- orthorhombic Ag1 La1 S2 Sr1 Te1 [Cmcm, #63]: DD-PBE0 computed widest gap near the Fermi level 2.187 eV, computed gap between filled and empty levels 2.187 eV
- tetragonal rubidium magnesium hydride (Rb3MgH5) [I4/mcm, #140]: HSE06 hybrid DFT computed widest gap near the Fermi level 4.036 eV, computed gap between filled and empty levels 4.036 eV
- In2GaAl3P6 [C2]: r2SCAN meta-GGA computed widest gap near the Fermi level 1.888 eV, computed gap between filled and empty levels 1.888 eV
- 4H-SnS2, Hf(Sn) defect, on 1 of 8 sublattice sites: r²SCAN+rVV10 computed widest gap near the Fermi level 1.024 eV, computed gap between filled and empty levels 1.024 eV; vs experimental value: undoped SnS2 (4-layer polytype, P63mc): band gap 2.22 eV (optical absorption)
- triclinic Br2 Se2 Zr1 [P-1, #2], neutral Br(i) defect, 30 atoms/cell: DD-r²SCANH (remark: doubtful) computed widest gap near the Fermi level 1.265 eV
- rhombohedral ordered Sr2NBr0.5I0.5 [R-3m, #166], neutral Sr(i) defect, 32 atoms/cell: BEEF-vdW computed widest gap near the Fermi level 1.308 eV, computed gap between filled and empty levels 0.000 eV
- tetragonal zircon BiVO4 [I41/amd]: HISS computed widest gap near the Fermi level 4.370 eV, computed gap between filled and empty levels 4.370 eV
- orthorhombic As1 Co1 O4 [Pnc2, #30], neutral v(Co) defect, 48 atoms/cell: HSE06 hybrid DFT (remark: doubtful) computed widest gap near the Fermi level 1.982 eV
- scheelite-type CaMoO4 [I4_1/a, #88], Se(O) defect, on 1 of 16 sublattice sites: GW (G0W0@r²SCAN) computed widest gap near the Fermi level 4.193 eV, computed gap between filled and empty levels 4.193 eV; vs experimental value: undoped CaMoO4 (tetragonal scheelite, I41/a): band gap 3.79 eV (powder, UV-vis diffuse reflectance)
- hexagonal InGaO3, Ir(In) defect, on 1 of 8 sublattice sites: GGA-PBEsol computed widest gap near the Fermi level 1.559 eV, computed gap between filled and empty levels 0.000 eV; vs experimental value: undoped InGaO3 (β-Ga2O3 type, C2/m): band gap 3.3 eV (approximate)
- orthorhombic ordered In0.5Al0.5S [Pnma, #62], neutral v(S) defect (3-fold site), 32 atoms/cell: MS-PBEl computed widest gap near the Fermi level 0.606 eV, computed gap between filled and empty levels 0.606 eV
- In2AlN3 [P63mc]: GW (G0W0@r²SCAN) computed widest gap near the Fermi level 1.220 eV, computed gap between filled and empty levels 1.220 eV
- monoclinic magnesium cadmium oxide (Mg2CdO3) [Cc, #9], neutral v(O) defect (site 1 of 3), 36 atoms/cell: r2SCAN meta-GGA computed widest gap near the Fermi level 1.969 eV, computed gap between filled and empty levels 1.969 eV
- In2PSb [P1], neutral P-on-Sb antisite (site 2 of 2), 36-atom cell: r²SCANh computed widest gap near the Fermi level 0.724 eV, computed gap between filled and empty levels 0.724 eV
- rhombohedral magnesium zinc tungsten oxide (Mg2ZnWO6) [R3, #146], Au(Mg) defect (site 2 of 2), on 1 of 8 sublattice sites: HSE06 hybrid DFT computed widest gap near the Fermi level 1.817 eV, computed gap between filled and empty levels 0.000 eV, net spin moment of the cell 1 μB, largest spin moment on one atom 0.544 μB
- anti-ReO3 Cu3N, Pt(Cu) defect, on 1 of 24 sublattice sites: HSE06 hybrid DFT computed widest gap near the Fermi level 0.506 eV, computed gap between filled and empty levels 0.000 eV; vs experimental value: undoped Cu3N (Pm-3m): band gap 1.75 eV